Co20 Fe1 Mn1 Ni2 [Amm2] was studied in DFT-r2SCAN (remark: doubtful), where its volume equals 11 Å³/atom.
Within DFT (LDA), Ba1 Na1 P1 [F$\bar{4}$3m] is found to have a volume of 31 Å³/atom. As measured, Ba1 Na1 P1 (P-62m) has a volume of 28.37 Å³/atom (diffraction).
CsHS [P21/m] (on the lattice of CsHSe) was studied in SCAN, where its hole effective mass m$_{h}$* harmonically averaged over directions equals 1.449 m₀.
Al2 B6 Sc1 [P6/mmm] was studied in DFT-r2SCAN, where its reflectivity R(λ = 589 nm) equals 41.74 %, its n(589 nm) equals 2.796, its optical extinction coefficient at a wavelength of 589 nm equals 2.188, its n(193 nm) equals 2.261 and its optical extinction coefficient at a wavelength of 193 nm equals 2.545.
Within rVV10, rock-salt tantalum(IV) carbide (biaxial ε$_{∥}$ = -2.4%, (111) plane) is found to have a density of states within about 0.2 eV of the Fermi energy of 0.310 states/eV per atom, a mean Fermi velocity ⟨v$_{F}$⟩ of 9.579 10⁵ m/s, a strain energy of 26.51 meV per atom and an avg. in-plane stress (+ = tension) of -15.71 GPa.
Within PBEsol+SOC, a two-dimensional (2D) nanosheet of ordered SnSe$_{0.75}$Te$_{0.25}$ (remark: doubtful: it includes the strain energy of another functional's geometry) is found to have a formation energy of -0.3 eV atom⁻¹.
Within PET-MAD-S 1.6 (machine-learned potential), Ti3Sn [Cmcm] (+3.38% shear strain between [100] and [010]) (remark: doubtful: this method may have relaxed the cell to another structure than the given one) is found to have a strain energy of 0.124 meV per atom and a shear stress τ of -0.031 GPa.
PdNiSn2 [P4mm] (+1.5% biaxial strain in the (001) plane) was studied in PET-OMat-S (machine-learned potential), where its volume equals 19 Å³/atom.
Fe1 N1 O4 [C2] was studied in DFT-PBEsol, where its net magnetic moment μ equals 0.0 μ_B/atom.
Within DFT-HSE06, Ag2 Cu5 [R$\bar{3}$m] is found to have a density of states within about 0.2 eV of the Fermi energy of 0.232 states/eV per atom and a total-energy difference E − E_I4/mmm of 39.35 meV per atom.
Within DFT-PBEsol, Hf4 N4 W1 [I4/m] (biaxial ε$_{∥}$ = +3.6%, (100) plane) is found to have a density of states within about 0.2 eV of the Fermi energy of 0.213 states/eV per atom, a strain energy of 48.80 meV per atom and an avg. in-plane stress (+ = tension) of 16.84 GPa.
Ba2AuAg3Ge4 [P-4m2] (at 6 GPa) was studied in DFT-r2SCAN, where its density of states within about 0.2 eV of the Fermi energy equals 0.434 states/eV per atom.
Se2 Sn1 Te2 Zr1 [P$\bar{3}$m1] was studied in DFT (LDA), where its density of states within about 0.2 eV of the Fermi energy equals 0.315 states/eV per atom.
ordered CdSn$_{0.5}$Ge$_{0.5}$As$_{2}$ [Ama2] was studied in MACE-MPA-0 (machine-learned potential), where its volume equals 29 Å³/atom.
Within HSE06+D3(BJ), C10H4F3NO2S [P21/c] (at 8 GPa) (remark: without LO-TO splitting) is found to have a highest Γ-point phonon frequency of 3392 cm-1.
Within MACE-MPA-0 (machine-learned potential), beta-Cr2N [P-31m] is found to have a formation energy of -0.4 eV atom⁻¹. When Cr2N (P-31m) is measured, the formation enthalpy is -31 kcal/mol (hexagonal close-packed, N superlattice, 298 K).